PBEsol+SOC gives orthorhombic Sc-Co-Zn compound ScCoZn [No. 74] a density of states N(E) averaged over approximately E_F ± 0.2 eV of 0.698 states/eV per atom.
r2SCAN+SOC predicts that rhombohedral ZnIn4P4S [No. 160] has a hole conductivity effective mass (directional harmonic mean) of 0.231 m0.
PET-MAD-S 1.6+D3(BJ) (machine-learned potential) gives rhombohedral palladium lead fluoride PdPbF6 [No. 148] (biaxially strained by +2% in the (0001) plane, cell otherwise fixed) (remark: without LO-TO splitting) a maximum zone-center phonon frequency (no LO-TO splitting) of 551 1/cm.
HSE06 predicts that AuBe5-type ZrNi5 [No. 216] has a formation energy from the elements of -0.33 eV per atom. Experimentally, it has a formation enthalpy of -210 kJ/mol.